We ran r²SCAN+D3(BJ)-ATM on a neutral Cu vacancy in K2CuIrH6 in P-3m1 (60-atom cell) and found that its theoretical widest band gap in the vicinity of the Fermi level is 2.247 eV and its theoretical energy separation between the highest filled and lowest empty states is 0.000 eV.
When a neutral K self-interstitial in monoclinic Rb2KYF6 (40-atom cell) is calculated with B3LYP, the theoretical widest band gap in the vicinity of the Fermi level is 8.105 eV and the theoretical energy separation between the highest filled and lowest empty states is 0.000 eV.
When a S substitutional on Se (4-fold site) in CaCr2Se4 in P2/m (1 in 16) is calculated with DFT (PBEsol), the theoretical widest band gap in the vicinity of the Fermi level is 0.322 eV and the theoretical energy separation between the highest filled and lowest empty states is 0.322 eV.
When Se substituting for S in Ca2SCl2 in R-3m (1 in 7) is calculated with vdW-DF-cx, the theoretical widest band gap in the vicinity of the Fermi level is 3.658 eV and the theoretical energy separation between the highest filled and lowest empty states is 3.658 eV.
We ran SCAN0 on CaBi2O4 in C2/m and found that its theoretical widest band gap in the vicinity of the Fermi level is 3.705 eV and its theoretical energy separation between the highest filled and lowest empty states is 3.705 eV.
When a Sb substitutional on Te (site 1 of 3) in ordered Mg0.5Cd0.5Se0.25Te0.75 in R3m (1 in 12) is calculated with DFT (r2SCAN) (remark: doubtful: the moment doesn't fit the electron count, so bands are partly filled on this k-mesh), the theoretical widest band gap in the vicinity of the Fermi level is 1.115 eV and the theoretical energy separation between the highest filled and lowest empty states is 0.000 eV.
We ran DD-RSH-CAM on Sn3Pt2S10 in C2/m and found that its theoretical widest band gap in the vicinity of the Fermi level is 2.313 eV and its theoretical energy separation between the highest filled and lowest empty states is 2.313 eV.
We ran DD-r²SCANH on Na3AlAs2 in Ibam and found that its theoretical widest band gap in the vicinity of the Fermi level is 2.177 eV and its theoretical energy separation between the highest filled and lowest empty states is 2.177 eV.
We ran DD-r²SCANH on a Te substitutional on Sc in wolframite-type scandium orthotantalate in P2/c (1 in 8) (remark: doubtful) and found that its theoretical widest band gap in the vicinity of the Fermi level is 2.625 eV.
When a neutral Se-on-S antisite (site 1 of 3) in Zn6S5Se in C2 (36-atom cell) is calculated with hybrid DFT (HSE06), the theoretical widest band gap in the vicinity of the Fermi level is 3.044 eV and the theoretical energy separation between the highest filled and lowest empty states is 3.044 eV.
We ran hybrid DFT (HSE06) on Hf substituting for W in scheelite SrWO4 in I41/a (25% Hf) (remark: doubtful: the cells may differ in a second way, such as a distortion that only some of them made, so their differences needn't come from the stated change) and found that its theoretical widest band gap in the vicinity of the Fermi level is 3.195 eV, its theoretical energy separation between the highest filled and lowest empty states is 1.777 eV and its largest local spin magnetic moment μ_spin is 0.816 Bohr magnetons.
When a Ge substitutional on Bi in Ba2BiSbO6 in C2/m (1 in 4) is calculated with hybrid DFT (HSE06), the theoretical widest band gap in the vicinity of the Fermi level is 1.250 eV and the theoretical energy separation between the highest filled and lowest empty states is 0.000 eV.
When Pb5Sn3SeTe7 in Cm is calculated with r²SCAN+rVV10, the theoretical widest band gap in the vicinity of the Fermi level is 0.614 eV and the theoretical energy separation between the highest filled and lowest empty states is 0.614 eV.
When a Mn substitutional on Ti in tetragonal strontium titanium trioxide in I4/mcm (1 in 8) is calculated with PBEsol+U, the theoretical widest band gap in the vicinity of the Fermi level is 1.338 eV and the theoretical energy separation between the highest filled and lowest empty states is 1.338 eV. As measured, SrTiO3 (perovskite, I4/mcm) has a band gap of 3.25 eV (single crystal, 8 K, time-gated photoluminescence).
We ran hybrid DFT (HSE06) on Ca3Mn6S2I16 in P1 (far pair) and found that its theoretical widest band gap in the vicinity of the Fermi level is 1.999 eV, its net spin magnetic moment per cell is 28 Bohr magnetons and its largest local spin magnetic moment μ_spin is 4.545 Bohr magnetons.
When a Co substitutional on Si in pyrite-type SiN2 (1 in 16) is calculated with DFT (PBEsol), the theoretical widest band gap in the vicinity of the Fermi level is 2.252 eV and the theoretical energy separation between the highest filled and lowest empty states is 0.192 eV.